Computed values

## MgGeN2 in P-6m2
DFT-PBE results
lattice constant a: 3.539 Å
lattice constant c: 4.181 Å
density: 4.575 g/cm³
mean distance to the nearest neighbour: 2.043 Å
measured: MgGeN2 (Pna21): density = 4.41 g/cm³ (X-ray density, X-ray powder diffraction)

## MgInS2I in P2/m
DFT-PBEsol results
mean distance from the S site to its 3 nearest neighbours: 2.505 Å

## VFe3N in P4/mmm
MACE-MPA-0 (machine-learned potential) results
elastic constant C44: 73.17 GPa

## BiGaO3 in C2/m, under uniaxial strain of -0.8% in the [001] direction
PBE+D4 results
energy relative to the unstrained cell: 0.041 meV/atom
uniaxial stress, positive in tension: -0.295 GPa

## Sr3ZrTi2O9 in P-3m1, under uniaxial strain of +3% in the [0001] direction
rigid-ion Morse (force field) results
energy relative to the unstrained cell: 8.899 meV/atom
uniaxial stress, positive in tension: 7.402 GPa

## Li2InSb in P4/mmm, under biaxial strain of +2.4% in the (001) plane
DFT-PBEsol results
remark: doubtful: the k-mesh, or the interpolation on it, may be too coarse
volume: 20.4 Å³/atom

## CsCdF2I in Pmmm, +1% biaxial strain in the (001) plane
DFT-PBE results
volume: 28.1 Å³/atom

## Ti4Co7Si6 in Im-3m
DFT-PBE results
remark: doubtful: it includes the strain energy of another functional's geometry
energy of formation: -0.68 eV/atom

## CaCdCl4, nanosheet, uniaxial strain εyy = +1.5%, y in-plane and ⊥ shortest lattice vector
DFT (r2SCAN) results
ionization energy: 8.44 eV

## In5P2As3 in Imm2
GFN1-xTB (tight binding) results
remark: without LO-TO splitting
top optical phonon: 337 cm-1

## tetragonal LaC2 in I4/mmm, at 4 GPa
SevenNet-0 (machine-learned potential) results
lowest optical phonon at the zone centre (negative if imaginary): 200.8 cm⁻¹

## Pb2TiSnO6 in P4mm, under uniaxial strain of -2.4% in the [001] direction
DFT (LDA) results
mean electron mass: 0.47 m_e

## CoNiCuGa in F-43m
RPBE results
volume: 12.3 Å³/atom

## YSc2N3 in P-3m1, +0.5% biaxial strain in the (0001) plane
SevenNet-l3i5 (machine-learned potential) results
volume: 12.7 Å³/atom

## MgPbF6 in P4/mmm, at 6 GPa
MACE-MPA-0 (machine-learned potential) results
volume: 17.2 Å³/atom
measured: MgPbF6 (R-3) at ambient pressure: volume = 13.88 Å³/atom (diffraction)

## TiO2 in P3_121
DFT-PBE results
volume: 20.1 Å³/atom
measured: TiO2 (P42/mnm): volume = 10.39 Å³/atom (300 K, diffraction)